DFT results

Formula	Symmetry	Case	Method	Remark	Result	observed
tetragonal La8SiSb5	I-4, no. 82	neutral native lanthanum interstitial, 28-atom cell, μi = μi(pure element)	r²SCAN+SOC	doubtful: it includes the strain energy of another functional's geometry	defect formation energy 2.17 eV	-
monoclinic TiSn3S5Se3	Pm, no. 6	bismuth on the sulfur site (site 1 of 5), x_Bi = 10%	r²SCAN+D3(BJ)	-	lattice parameter a 6.529 angstrom; lattice parameter b 3.679 angstrom; c-axis lattice parameter 11.89 angstrom; ΔV_atom/V_atom 1.521 %	-
double perovskite Sr2AlTaO6	Fm-3m	Mo substituting for Al, 1 in 4	DFT (PBEsol)	-	calculated largest Eg near the Fermi energy 2.001 eV; calculated E_LUMO − E_HOMO 0.085 eV	-
rhombohedral Cd4Hg2SSe5	R3, no. 146	aluminum on the mercury site (site 1 of 2), 1 of 4 replaced	HSE06 hybrid DFT	doubtful: it includes the strain energy of another functional's geometry	substitutional energy -0.63 eV	-
orthorhombic ScNbCo2Sb2	Pmn21, no. 31	-	PET-OMat-S (machine-learned potential)	-	enthalpy of formation -0.60 eV per atom	-
monoclinic VHf2Se2S4	C2/m, no. 12	-	rVV10	-	magnetic moment 0.12 μB/atom	-
tetragonal SrCuSF	P4/nmm, no. 129	(100) surface plane, t_film = 17.5 Å	HISS	-	calculated minimum direct band gap 3.038 eV	bulk SrCuSF (P4/nmm): band gap = 3.1 eV
orthorhombic ordered Hg0.25Zn0.75Se	Pmn21, no. 31	bismuth on the mercury site, 1 of 4 replaced	GAM	-	calculated largest Eg near the Fermi energy 1.101 eV; calculated E_LUMO − E_HOMO 0.000 eV	-
Cs2HOCl	-	(010)-oriented film, approximately 9 Å thick, indexed in the ordered unit cell, with Rb on the outermost Cs sites	r2SCAN meta-GGA	-	ionization potential (IP) 4.88 eV	-
monoclinic La2CrO6	C2/c, no. 15	(001) surface plane, t_film = 12.0 Å	HSE06 hybrid DFT	-	surface energy per unit area 0.62 J/m2	-
trigonal SrPtPdO6	P312, no. 149	-	SevenNet-0 (machine-learned potential)	-	elastic stiffness c44 30.39 GPa; νH 0.358; speed of sound (longitudinal, polycrystalline) 4.561 km s⁻¹; aggregate shear-wave velocity VS 2.143 km s⁻¹; elastic-constant Debye temperature TD 294.5 K	-
tetragonal LaAgOSe	P4/nmm, no. 129	(101) surface plane, t_film = 11.2 Å	TASK	-	ionization potential (IP) 2.77 eV	-
HfZrAg	P4/nmm	-	DFT (PBEsol)	-	mean density of states in a window of roughly ±0.4 eV centred on EF 0.894 states/eV per atom	-
SnHg3Se4	I-42m	(100) surface, 15.7 Å film	HSE06 hybrid DFT	-	calculated bandgap 0.70 eV	-
CaTl2Br4	C2/m	(100) surface, 6.1 Å film	SevenNet-0 (machine-learned potential)	-	surface energy per unit area 0.06 J/m2	-
LaRhSn2	Cmcm	(100) surface, 6.8 Å film	HSE06 hybrid DFT	doubtful: it includes the strain energy of another functional's geometry	surface energy per unit area 1.16 J/m2	-
hexagonal HfNi3Ge2	P63/mmc, no. 194	(10-10) surface plane, t_film = 3.5 Å	HSE06 hybrid DFT	doubtful: it includes the strain energy of another functional's geometry	surface energy per unit area 1.77 J/m2	-
monoclinic Ba2Ag5BiS6	C2/m, no. 12	arsenic on the sulfur site (next to 3 Ag, 2 Ba and 1 Bi), x_As = 8.33%	DD-RSH-CAM	-	calculated largest Eg near the Fermi energy 1.702 eV; calculated E_LUMO − E_HOMO 0.000 eV	-
tetragonal ordered FeSi0.5Ge0.5	P4/mmm, no. 123	-	HSE06 hybrid DFT	doubtful	mean density of states in a window of roughly ±0.4 eV centred on EF 0.094 states/eV per atom	-
orthorhombic ordered Hg0.2Zn0.8Te	Imm2, no. 44	(100) surface plane, t_film = 4.3 Å	DFT (PBEsol)	-	surface energy per unit area 0.25 J/m2	-
hexagonal V4N2PAs	P-6m2, no. 187	-	r²SCAN+SOC	doubtful: it includes the strain energy of another functional's geometry	enthalpy of formation -0.92 eV per atom	-
orthorhombic CsO	Cmce, no. 64	(110) surface plane, t_film = 10.6 Å	r2SCAN meta-GGA	-	ionization potential (IP) 2.05 eV	-
trigonal CsMnVCl6	P312, no. 149	(11-20) surface plane, t_film = 6.3 Å	r2SCAN meta-GGA	-	magnetic moment 0.78 μB/atom	-
HfZrSn2S8	-	(100) film, about 12 Å thick	HSE06 hybrid DFT	-	ionization potential (IP) 6.56 eV	-